crystal	symmetry	case	theory	mean atomic volume [Å³/atom]	measured
In3NAsSb	Cm	-	r2SCAN meta-GGA	25.8	-
Zr-Ti-Pd-Zn compound ZrTi2Pd3Zn6	#44	-	r2SCAN+rVV10	14.8	-
NaLiSrBr4	Cm	at 2 GPa	PET-OMAD-S (machine-learned potential)	27.0	-
Ga4N2PAs	P-42m	-	DFT-LDA	15.6	-
potassium tin arsenide KSnAs	#156	-	vdW-DF	34.6	KSnAs (P63mc): volume = 31.13 Å³/atom (diffraction)
InGaSbAs	Cc	-	PET-MAD-S 1.6 (machine-learned potential)	28.5	-
rocksalt hafnium(III) nitride	#225	-	HSE06 hybrid DFT	11.5	volume = 11.53 Å³/atom (diffraction)
MnSc2S2Se2	#1	-	DFT (PBEsol)	25.5	-
Zr2As2S	#139	-	r2SCAN meta-GGA	32.6	-
calcium bismuth hafnium oxide CaBi2HfO6	#146	-	MS-B86bl	15.4	-
SrMgSb	I4/mmm	-	SevenNet-0+D3(BJ) (machine-learned potential)	29.0	-
magnesium aluminum titanium oxide MgAl2TiO6	#146	-	DFT-LDA	9.1	-
Ca-Ru compound Ca4Ru	#221	-	HISS	34.9	-
GaAlNSb	Pmc21	-	DFT-LDA	17.8	-
BiSbTe2I2	#6	-	rVV10	38.2	-
Mo3WO12	P1	-	PET-OMat-S (machine-learned potential)	14.0	-
ordered Sn0.875Si0.125	#160	+0.75% biaxial strain parallel to (11-20)	HSE06 hybrid DFT	33.5	-
magnesium indium aluminum oxide MgInAlO4	#160	+3% strain applied along the [0001] axis	MS0	11.3	-
calcium rhodium manganese silicide CaRhMnSi2	#119	-	DFT (PBEsol)	16.1	-
calcium indium oxide Ca3InO	#221	-	HSE06 hybrid DFT	23.3	-
Ga4Te3Se	P3m1	-	r2SCAN+D3(BJ)	29.0	-
Sn2CGe	#186	-1.2% biaxial strain parallel to (10-10)	r2SCAN+SOC	21.7	-
Au2InSn2Sb	P-4m2	-	DFT (PBEsol)	24.8	-
calcium aluminum gallium oxide CaAlGa3O7	#1	-	r2SCAN meta-GGA	13.2	-
Na2BeGeSe4	#82	-	r2SCAN meta-GGA	24.2	-
BaAg2SnS4	I222	-3.6% uniaxial strain along [010]	DFT (PBEsol)	24.0	unstrained BaAg2SnS4 (I222): volume = 24.78 Å³/atom (diffraction)
CsYRuH6	F-43m	-	DFT-LDA	12.0	-
zirconium nickel antimonide Zr2NiSb	#38	-	DFT-LDA	18.9	-
La2Sc3P4As	#44	+2.4% biaxial strain parallel to (010)	r2SCAN meta-GGA	23.8	-
Ba2SiSe4	#11	-	r2SCAN meta-GGA	30.9	-
BeHg3S2Se2	#42	-1% biaxial strain parallel to (001)	TM	23.6	-
Sc-Cu-Zn compound Sc2CuZn3	#166	-	PET-OMat-S (machine-learned potential)	16.6	-